| crystal | space group | system | measured | functional | remark | result |
|---|---|---|---|---|---|---|
| Li$_2$TaNbO$_6$ | R$\bar{3}$ | -0.75% uniaxial strain along [1-100] | - | PBE | - | length of lattice vector a 5.182 Å; cell parameter along the c axis 13.88 Å; mass density 5.895 g/cm3; mean nearest-neighbour distance 1.994 Å; distance from oxygen to the closest atom in its first coordination shell 1.991 Å; first-shell O bond distance (max.) 2.005 Å |
| Hf$_2$ZrS$_2$Se$_4$ | Cm | - | - | PET-MAD-S 1.6+D3(BJ) (machine-learned potential) | - | average volume per atom 24.4 Å3/atom |
| ordered CdTe$_{0.5}$Se$_{0.5}$ | P$\bar{4}$m2 | -3.6% biaxial strain in the (110) plane, other dimensions held | - | r2SCAN | - | calculated smallest valence-to-conduction band gap at the same k-point 1.036 eV |
| Al$_2$Ga$_4$P$_3$As$_3$ | P1 | -3% uniaxial strain along [010] | - | GFN1-xTB (tight binding) | - | average volume per atom 22.2 Å3/atom |
| KLaSn2O6 | P4/mmm | - | - | HSE06@PBE | - | calculated smallest valence-to-conduction band gap at the same k-point 4.102 eV |
| WSnO$_4$ | P4/mmm | +2.4% biaxial strain in the (110) plane | - | PET-OMAD-S (machine-learned potential) | - | elastic strain energy 18.13 meV/atom; avg. in-plane stress (+ = tension) 10.86 GPa |
| YScInN$_3$ | P3m1 | - | - | PBE | - | ⟨ε$_∞$⟩ 9.202 |
| Ru$_3$Co$_3$Al$_2$ | P$\bar{6}$m2 | - | - | SevenNet-l3i5 (machine-learned potential) | - | single-crystal elastic constant C44 37.17 GPa |
| RuNi$_2$Al$_6$ | P$\bar{3}$m1 | - | - | LAK | - | formation energy -0.34 eV atom⁻¹ |
| Fe$_3$Co$_3$Ga$_2$ | R$\bar{3}$m | - | - | PBE | not the ground state; doubtful | average volume per atom 12.0 Å3/atom |
| Sr$_2$TiSnO$_6$ | I4/m | - | - | SevenNet-0 (machine-learned potential) | - | average volume per atom 13.0 Å3/atom |
| Rb$_2$KAsF$_6$ | Fm$\bar{3}$m | +1.5% shear strain between [001] and [110] | - | HSE06@PBE | - | calculated smallest valence-to-conduction band gap at the same k-point 5.971 eV |
| ZrRuGe$_2$Si$_2$ | C2 | - | - | PBEsol | - | distance from zirconium to the closest atom in its first coordination shell 2.637 Å; first-shell Zr bond distance (max.) 2.827 Å |
| AlN | Fm-3m | +2% uniaxial strain along [111] | unstrained AlN (P63mc): volume = 10.43 Å³/atom (diffraction) | MEAM (force field) | - | average volume per atom 8.7 Å3/atom |
| B2 NbRu | - | on the lattice of HfRu | - | revPBE | - | mean density of states in a window of roughly ±0.2 eV centred on E$_F$ 1.838 states/eV per atom; avg. Fermi velocity v$_F$ 2.811 10⁵ m/s |
| BaSrHfTiO$_6$ | Pmmm | +1% biaxial strain in the (100) plane | - | PBEsol | - | length of lattice vector a 4.032 Å; unit cell dimension b 5.744 Å; cell parameter along the c axis 5.748 Å; mass density 6.827 g/cm3; mean nearest-neighbour distance 2.164 Å; distance from barium to the closest atom in its first coordination shell 2.872 Å |